Simulation summary

[HSE06] C12H6N2O4Pb (Pmn21, #31): electronic permittivity = 3.53, refractive index = 1.88, birefringence = 0.557, reflectance below the gap = 0.093, electronic polarisability = 28.0 Å³ per formula unit
[r2SCAN] Cu2MgSn3S8 (R-3m): rms displacement along one axis at 0 K (Cu) = 0.056 Å, rms displacement along one axis at 0 K (Mg) = 0.058 Å, rms displacement along one axis at 0 K (Sn) = 0.037 Å, rms displacement along one axis at 0 K (S) = 0.049 Å
[r²SCAN+U and HSE06] cubic B7INi3O13 boracite: strongest infrared line = 973 cm-1, strongest infrared line's intensity = 10132 km/mol, total infrared intensity = 21624 km/mol, highest polar longitudinal frequency = 1245 cm-1
[r2SCAN] H-type lanthanum pyrosilicate: static dielectric constant = 14.2
[r²SCAN+SOC] Bi2O7Sr2 (Imma, #74) (remark: The undoped crystal's own electrons and holes change the coefficient by 10 μV/K or more up to 10¹⁸ per cm³ at 600 K and up to 10¹⁹ at 900 K, and the second set's often at heavier doping and lower temperature too. Those values, of which some even have their sign reversed, hang on the gap, and on giving electrons and holes the same relaxation time. r2SCAN usually makes a gap too narrow. HSE06 gives these bands a gap of 1.71 eV): undoped Seebeck coefficient with scattering by density of states (600 K) = -660 μV/K, undoped Seebeck coefficient with scattering by density of states (900 K) = -430 μV/K
[r2SCAN] CaCu2O2 (I41/amd, #141): percent change of axes for 1 percent of volume (a) = 0.54, percent change of axes for 1 percent of volume (c) = -0.08
[r2SCAN] tetragonal Mo5Si3 (I4/mcm): highest phonon energy = 60 meV
[r²SCAN+U+rVV10] Cl9CsW3 (P-3, #147): rms displacement at 298 K (Cs, c) = 0.170 Å, rms displacement at 298 K (Cs, perpendicular to c) = 0.149 Å, rms displacement at 298 K (W, c) = 0.106 Å, rms displacement at 298 K (W, perpendicular to c) = 0.110 Å, rms displacement at 298 K (Cl, c) = 0.134 Å, rms displacement at 298 K (Cl, perpendicular to c) = 0.136 Å
[HSE06+SOC] BiPd2O4 (P-1), holes: Seebeck coefficient at 900 K (doping 1e+18 per cm³) = 142 μV/K, Seebeck coefficient at 900 K (doping 1e+19 per cm³) = 191 μV/K, Seebeck coefficient at 900 K (doping 1e+20 per cm³) = 315 μV/K, Seebeck coefficient at 900 K (doping 1e+21 per cm³) = 147 μV/K
[HSE06+SOC] SSe2 (P1, #1), electrons in the conduction band: Seebeck coefficient at 600 K (doping 1e+18 per cm³) = -566 μV/K, Seebeck coefficient at 600 K (doping 1e+19 per cm³) = -369 μV/K, Seebeck coefficient at 600 K (doping 1e+20 per cm³) = -183 μV/K, Seebeck coefficient at 600 K (doping 1e+21 per cm³) = -58 μV/K
[r2SCAN] AsCs2NaO4 (P21/m, #11): volume = 19.3 Å³/atom [experiment: volume 19.27 Å³/atom (diffraction)]
[r²SCAN+SOC] Sr5CaSe6 (C2/m), electrons: highest power factor over relaxation time (300 K) = 10 ×10¹⁰ W/(m K² s), highest power factor over relaxation time (600 K) = 28 ×10¹⁰ W/(m K² s), highest power factor over relaxation time (900 K) = 48 ×10¹⁰ W/(m K² s)
[r2SCAN] AsBa2OPZn2 (Cm, #8): rms displacement along one axis at 298 K (Ba) = 0.102 Å, rms displacement along one axis at 298 K (Zn) = 0.099 Å, rms displacement along one axis at 298 K (As) = 0.090 Å, rms displacement along one axis at 298 K (P) = 0.092 Å, rms displacement along one axis at 298 K (O) = 0.106 Å
[r²SCAN+U] CrDyO6Te (P-31c, #163), T/K = 600: lattice thermal conductivity = 5.6 W/(m K), isotopically pure lattice thermal conductivity = 5.6 W/(m K), lattice thermal conductivity in 100 nm grains = 4.2 W/(m K), lattice thermal diffusivity = 1.8 mm²/s, isochoric heat capacity = 3.09 MJ/(m³ K), heat capacity weighted anharmonic linewidth percent of frequency = 1.8
[r²SCAN+U] barium hypomanganate (R-3m, #166), T/K = 300: cubic forces at classical thermal displacements percent of harmonic = 18, four phonon percent of heat carrying phonons scattering = 38, tunnelling percent of conductivity = 32
[r2SCAN] SrBi2O4 (I41): strongest infrared line = 216 cm-1, strongest infrared line's intensity = 825 km/mol, total infrared intensity = 5279 km/mol, highest polar longitudinal frequency = 567 cm-1
[r2SCAN] As4CdGe2Zn (I-4, #82), T/K = 600: cubic forces at classical thermal displacements percent of harmonic = 24, four phonon percent of heat carrying phonons scattering = 18, tunnelling percent of conductivity = 3
[r2SCAN] InOTi3 (Cmcm, #63) (remark: without LO-TO splitting): highest zone-center phonon = 554 cm-1
[r2SCAN] rubidium calcium fluorocarbonate (P-62m, #189): electron Frohlich coupling = 4.49, electron polaron binding = 191 meV, electron polaron mass = 1.8 m_e, hole Frohlich coupling = 13.2, mean longitudinal polar phonon = 40 meV
[r2SCAN] Na5Hf2F13 (C2/m): rms displacement at 298 K (Na, a) = 0.124 Å, rms displacement at 298 K (Na, b) = 0.119 Å, rms displacement at 298 K (Na, c) = 0.132 Å, rms displacement at 298 K (Hf, a) = 0.084 Å, rms displacement at 298 K (Hf, b) = 0.092 Å, rms displacement at 298 K (Hf, c) = 0.078 Å
[r²SCAN and r²SCAN+rVV10] BiOSe2Y (P4/nmm, #129): static dielectric constant = 94.6
[r2SCAN] Bi2ClO4Y (P4/mmm, #123), T/K = 300: lattice thermal conductivity (a) = 11 W/(m K), lattice thermal conductivity (b) = 11 W/(m K), lattice thermal conductivity (c) = 1.3 W/(m K)
[r2SCAN] AlBaBiO4 (P21/m, #11) (remark: without LO-TO splitting): highest zone-center phonon = 770 cm-1
[r2SCAN] ErSF (P4/nmm): mean longitudinal polar phonon = 43 meV
[r²SCAN and r²SCAN+rVV10] BiOSbSr4 (I4mm, #107) (remark: signs depend on the cell's orientation): ions' part of the Pockels coefficient (r13) = 1.52 pm/V, ions' part of the Pockels coefficient (r51) = 0.87 pm/V, ions' part of the Pockels coefficient (r33) = -0.34 pm/V
[r2SCAN] Ca2N3P (Cmce, #64): mean phonon frequency (Ca) = 222 cm-1, mean phonon frequency (P) = 555 cm-1, mean phonon frequency (N) = 546 cm-1
[r2SCAN] GaAl2(PO4)3 (C2): energy above hull = 0.0 meV/atom, cohesive energy = 5.69 eV/atom, density = 2.93 g/cm³
[HSE06+SOC] AlInTe2 (I4/mcm, #140): undoped conductivity over relaxation time (a, 300 K) = 0.056 ×10¹⁸ per Ω m s, undoped conductivity over relaxation time (a, 600 K) = 0.82 ×10¹⁸ per Ω m s, undoped conductivity over relaxation time (a, 900 K) = 2.5 ×10¹⁸ per Ω m s, undoped conductivity over relaxation time (c, 300 K) = 0.023 ×10¹⁸ per Ω m s, undoped conductivity over relaxation time (c, 600 K) = 0.41 ×10¹⁸ per Ω m s, undoped conductivity over relaxation time (c, 900 K) = 1.5 ×10¹⁸ per Ω m s
[r²SCAN+SOC] gamma-tellurium(IV) oxide (P212121, #19), electrons in the conduction band: highest power factor over relaxation time (300 K) = 8.4 ×10¹⁰ W/(m K² s), highest power factor over relaxation time (600 K) = 23 ×10¹⁰ W/(m K² s), highest power factor over relaxation time (900 K) = 35 ×10¹⁰ W/(m K² s)
[r²SCAN+rVV10] Fe(C4H4N8)(SCN)2·2H2O (P-1, #2): nearest neighbours (O–H) = 0.98 Å, nearest neighbours (C–H) = 1.08 Å, nearest neighbours (C–N) = 1.17 Å, nearest neighbours (N–N) = 1.25 Å, nearest neighbours (C–S) = 1.63 Å, nearest neighbours (Fe–N) = 1.90 Å
[r²SCAN+U] HfMnO3 (R-3, #148), T/K = 600: lattice thermal conductivity (a) = 3.4 W/(m K), lattice thermal conductivity (b) = 3.4 W/(m K), lattice thermal conductivity (c) = 2.8 W/(m K)
[r2SCAN] AgF4OV (P21/c, #14): mean on site force constant (Ag) = 49 N/m, mean on site force constant (V) = 714 N/m, mean on site force constant (O) = 279 N/m, mean on site force constant (F) = 143 N/m